First-principles data

Crystal; Space group; Case; lab value; Functional; Computed electronic band gap [eV]
MoSeTe; -; sheet; -; HSE06; 1.8
HFeSe2; Pnnm; -; -; WC; 0.0
hexagonal yttrium lanthanum chloride YLaCl6; P-6; -; -; HSE03; 5.3
monoclinic O6Pb3S; P2_1/m; -; -; PBE0@PBE; 4.5
trigonal yttrium indium aluminum oxide YInAl2O6; P-3m1; -; -; HSE06; 4.3
monoclinic GeN4Si2; Pm; sheared by +2.25% between the [001] and [010] axes; -; HSE06@PBE; 5.2
Sn3Pb5Se7Te; Pm; -; -; PBE0@PBE; 0.7
monoclinic copper indium chloride CuInCl4; P2/m; under an applied pressure of 4 GPa; -; PBE+D3(BJ); 0.7
double perovskite Cs2AgInF6; Fm-3m; -; -; PBE0; 4.8
orthorhombic GeO8SiSn2; Cmm2; -; -; HSEsol; 3.2
rhombohedral GeRu4Si3; R3; [0001] axis strained uniaxially by -1.2%; -; GW (G0W0@PBE); 0.3
trigonal tantalum niobium carbide TaNbC2; P-3m1; -; -; PBE; 0.0
4H-zinc sulphide; P6_3mc; (0001) in-plane biaxial strain of +1.5%; unstrained ZnS (4H, P63mc): band gap = 3.85 eV; TPSS; 2.3
ThCr2Si2-type As2BaPd2; I4/mmm; starting from the I4/mmm structure; band gap = 0 eV (a metal, no gap); MS2; 0.0
tetragonal niobium oxide arsenate; P4/nmm; -; -; HSE06@PBE; 5.4
W2AuAl5; P4/mmm; +1.5% biaxial strain in the (001) plane, other dimensions held; -; PBEsol; 0.0
baddeleyite (zirconium dioxide); -; -; band gap = 5.5 eV; PBEsol; 3.6
YTaTe4; P-6m2; at 1.5 GPa; -; revTPSS; 0.0
zincblende zinc selenide; -; -; band gap = 2.7 eV (p-type); HSE06; 2.5
stannite Cu2CdSnSe4; I-42m; +1% uniaxial strain along [110]; unstrained Cu2CdSnSe4 (stannite, I-42m): band gap = 0.9 eV (298 K); HSE06; 0.6
cubic rubidium hexafluoronickelate(IV); Fm-3m; -; -; r2SCAN; 2.4
orthorhombic tridymite (silica); C222_1; -; SiO2 (phase not stated): band gap = 9.0 eV (indirect); HSE06@PBE; 7.4
monoclinic BrClPt; Cc; -; -; LDA (VWN); 0.6
tetragonal CsO2; I4/mmm; -; -; PBE; 0.0